Calculated properties

[DFT (r2SCAN)] Rb2Ca2SbBi in P4mm, No. 99, in the K2Ca2SbBi lattice (remark: without LO-TO splitting): highest zone-center phonon frequency = 204 cm⁻¹
[hybrid DFT (HSE06)] Zr2VMo in Fm-3m (remark: not the ground state): net magnetic moment = 1.04 μB per atom
[DFT-LDA] nickel indium germanide (Ni3In2Ge) in P6/mmm, No. 191, in the Ni3In2Sn lattice: net magnetic moment = 0.00 μB per atom
[r2SCAN+SOC] post-perovskite CaSnO3: calculated band gap = 3.34 eV [experiment: CaSnO3 (perovskite, Pnma): optical gap = 4.44 eV]
[MACE-MPA-0 (machine-learned potential)] titanium aluminum oxide (TiAlO3) in R-3, No. 148, in the TiRuO3 lattice (remark: doubtful: it relaxed to a cell whose proportions differ from the given one's by over 8%): lowest optical phonon at the zone centre (negative if imaginary) = 120.9 cm⁻¹
[DFT (PBEsol)] intermetallic Ta4Rh in I4/m, No. 87: lowest optical phonon at the zone centre (negative if imaginary) = 130.5 cm⁻¹
[DFT (PBEsol)] V3Mo3Ge2Si in P-62m, No. 189: lowest optical phonon at the zone centre (negative if imaginary) = 96.36 cm⁻¹, resistivity from phonons at 300 K (in the basal plane) = 183.8 μΩ cm, resistivity from phonons at 300 K (along c) = 55.33 μΩ cm, electron-phonon coupling constant λ = 0.522, electrons' mean free path at 300 K = 2.450 nm
[DFT-LDA] WMo2Se2Te4 in P3m1, No. 156, (0001) in-plane biaxial strain of +2%: volume = 23.8 Å³ per atom
[r2SCANh] 2H-WSe2 in P63/mmc, +4.5% biaxial strain in the (0001) plane, other dimensions held: calculated band gap = 1.00 eV [experiment: unstrained WSe2 (2H, P63/mmc): band gap = 1.2 eV (bulk, indirect)]
[DFT (PBEsol)] ZrTaRh2 in P4/mmm: density of states within about 0.2 eV of the Fermi level = 0.811 states/eV per atom, mean Fermi velocity = 3.529 10⁵ m/s, shear modulus (Hill average) = 47.95 GPa, Young's modulus (Hill average) = 132.7 GPa, elastic constant C11 = 213.2 GPa, elastic constant C12 = 151.8 GPa
[DFT-LDA] Te2P2S in R-3m, No. 166: mean electron effective mass = 0.09 electron masses
[DFT (PBEsol)] intermetallic ZrScV10 in C2/m, No. 12: lowest optical phonon at the zone centre (negative if imaginary) = -112.3 cm⁻¹
[DFT (PBEsol)] Li2Ba2ZrSe4S in Cm, No. 8: formation energy = -1.66 eV per atom
[DFT (PBEsol)] intermetallic LaTiPt2Zn in I-4m2, No. 119: lowest optical phonon at the zone centre (negative if imaginary) = 79.18 cm⁻¹
[DFT (PBEsol)] NaLiRaSnSe4 in I-4, No. 82, +2.4% [001] uniaxial strain (remark: without LO-TO splitting): highest zone-center phonon frequency = 340 cm⁻¹
[PET-MAD-S 1.6+D3(BJ) (machine-learned potential)] LuHAt2 in P63/mmc, No. 194, at 4 GPa (remark: without LO-TO splitting): highest zone-center phonon frequency = 986 cm⁻¹
[DFT-LDA] SrRuTeO6 in P312 (remark: doubtful: it includes the strain energy of another functional's geometry): formation energy = -1.87 eV per atom
[optB86b-vdW] GaAlB2N4 in Amm2, No. 38: lowest optical phonon at the zone centre (negative if imaginary) = 196.1 cm⁻¹
[hybrid DFT (HSE06)] intermetallic FeIn in Pm-3m, No. 221: net magnetic moment = 1.42 μB per atom
[DFT (r2SCAN)] W7Ir in Pm-3 (remark: doubtful): density of states within about 0.2 eV of the Fermi level = 0.619 states/eV per atom
[DFT (PBEsol)] intermetallic Ni3In in I4/mmm, No. 139: lowest optical phonon at the zone centre (negative if imaginary) = 151.4 cm⁻¹, resistivity from phonons at 300 K (in the basal plane) = 10.81 μΩ cm, resistivity from phonons at 300 K (along c) = 6.964 μΩ cm, electron-phonon coupling constant λ = 0.143, electrons' mean free path at 300 K = 11.65 nm [experiment: Ni3In (P63/mmc): resistivity = 142 μΩ cm (film, 20 nm, in the basal plane, 300 K), resistivity = 201 μΩ cm (film, 90 nm, in the basal plane, 300 K)]
[DFT (r2SCAN)] TaNb3Ru2 in Amm2: mean distance from Nb to its 14 nearest neighbours = 2.967 Å
[MACE-MPA-0 (machine-learned potential)] Sr2ZnO2I2 in C2/m, No. 12: bulk modulus = 40 GPa
[BEEF-vdW] intermetallic V2Ni3 in I4/mmm, No. 139: density of states within about 0.2 eV of the Fermi level = 1.088 states/eV per atom, shear modulus (Hill average) = 71.31 GPa, Young's modulus (Hill average) = 190.7 GPa, elastic constant C11 = 335.0 GPa, elastic constant C12 = 87.61 GPa, elastic constant C13 = 157.4 GPa